First-principles data

DD-r2SCANH+SOC predicts that GaCl3 (P-1) (at 1.5 GPa) has a calculated minimum direct band gap of 6.968 eV.
WC gives InAl3As2SbP (Pm) (on the lattice of InGa3As2SbP) a calculated minimum direct band gap of 0.493 eV.
HSE06 hybrid DFT predicts that Zr2HfS2Se4 (P3m1) (on the lattice of Zr2PtS2Se4) has a calculated minimum direct band gap of 1.659 eV.
revM06 gives ordered Mg0.4Zn0.6Te (R3m) a calculated minimum direct band gap of 3.878 eV.
HSE06 hybrid DFT gives GaY4N5 (Imm2) a calculated minimum direct band gap of 3.048 eV.
rMS-RPBEl predicts that PbSiO3 (Pm-3m) (-4.5% biaxial strain in the (001) plane, other dimensions held) has a calculated minimum direct band gap of 2.901 eV.
r2SCAN+D3(BJ) gives Cl3F (Cmc2_1) a calculated minimum direct band gap of 2.785 eV.
r2SCAN meta-GGA predicts that ordered In0.5Ga0.5Se (C2/c) (on the lattice of InGaS2) (remark: doubtful: the gap is so narrow that the bands may be crossed or inverted) has a calculated minimum direct band gap of 0.359 eV.
HISS predicts that BiBr3 (C2/m) has a calculated minimum direct band gap of 3.742 eV.
r2SCAN meta-GGA gives ordered PbS0.8Se0.2 (R-3m) a calculated minimum direct band gap of 0.678 eV.
rVV10 predicts that ordered Sr0.5Ca0.5Bi2O4 (Cm) (-1.2% biaxial strain in the (100) plane) has a calculated minimum direct band gap of 2.527 eV.
HSE06 hybrid DFT gives SnGe5S2Te4 (Cm) (-1% uniaxial strain along [100]) a calculated minimum direct band gap of 0.814 eV, a strain energy per atom of 0.397 meV/atom and a uniaxial stress σ (positive in tension) of -0.486 GPa.
WC predicts that B2AsSb (R3m) (+0.8% biaxial strain in the (0001) plane) has a calculated minimum direct band gap of 1.315 eV.
WC predicts that monoclinic ZrO2 (P21/c) (at 10 GPa) has a calculated minimum direct band gap of 4.119 eV. In the lab, ZrO2 (monoclinic, P21/c) at ambient pressure shows a smallest direct gap of 5.3 eV (electron energy loss spectroscopy).
MS2 gives YAlN2 (P3m1) a calculated minimum direct band gap of 2.668 eV.
DFT-LDA gives GeSi2 (I-4m2) (-1.2% uniaxial strain along [001]) a calculated minimum direct band gap of 0.353 eV.
M06-SX gives MgPb2Sn2S5 (Imm2) a calculated minimum direct band gap of 0.811 eV.
LAK gives SiTe (Cmc21) a calculated minimum direct band gap of 0.888 eV.
DFT-LDA predicts that ferroelectric LiNbO3 (R3c) (+2% biaxial strain in the (0001) plane, other dimensions held) has a calculated minimum direct band gap of 3.523 eV. Measurements on unstrained LiNbO3 (R3c) find a smallest direct gap of 4.0 eV (single crystal, 298 K, direct transition).
SCAN gives KPO3 (R3m) a calculated minimum direct band gap of 3.931 eV.
HSE06 hybrid DFT predicts that YWN3 (R3c) (at 2.5 GPa) has a calculated minimum direct band gap of 2.574 eV.
r2SCANh predicts that CaAgAsO4 (Cmcm) has a calculated minimum direct band gap of 3.662 eV.
HSE06 hybrid DFT predicts that ordered BeZnSe1.5Te0.5 (R3m) has a calculated minimum direct band gap of 1.899 eV.
vdW-DF3-opt2 predicts that ordered Sn0.5Si0.5O2 (Cmmm) has a calculated minimum direct band gap of 2.223 eV.
GW (G0W0 from r2SCAN) predicts that Cd5MgS5Se (P3m1) has a calculated minimum direct band gap of 2.473 eV.
evGW0@r2SCAN gives rutile MgF2 (P4_2/mnm) (started as Pnnm) a calculated minimum direct band gap of 12.38 eV. In experiments on MgF2 (P42/mnm), the optical gap is 11.8 eV (single crystal).
GGA-PBEsol predicts that KNaLiSb (R3m) has a calculated minimum direct band gap of 0.259 eV.
HISS gives chalcopyrite CdSnAs2 (I-42d) (-1.5% biaxial strain in the (100) plane, other dimensions held) a calculated minimum direct band gap of 0.780 eV, a strain energy per atom of 5.613 meV/atom and an average in-plane stress (tensile positive) of -2.194 GPa. Experimentally, unstrained CdSnAs2 (chalcopyrite, I-42d) has a band gap of 0.26 eV (0 K).
HSE06 hybrid DFT gives CdSiN2 (I-42d) (-1.5% biaxial strain in the (001) plane) a calculated minimum direct band gap of 3.712 eV.
HSE06 hybrid DFT gives Al2B3N5 (I-4m2) (+1% biaxial strain in the (100) plane) a calculated minimum direct band gap of 4.591 eV, a strain energy per atom of 3.466 meV/atom and an average in-plane stress (tensile positive) of 7.608 GPa.
DD-r2SCANH predicts that Y2O3 (Pbcn) has a calculated minimum direct band gap of 7.135 eV. Experiment gives Y2O3 (cubic, Ia-3) a band gap of 5.6 eV.
r2SCAN0 gives Ga2AlAs3 (I-4m2) (on the lattice of Ga2AlP3) a calculated minimum direct band gap of 3.013 eV.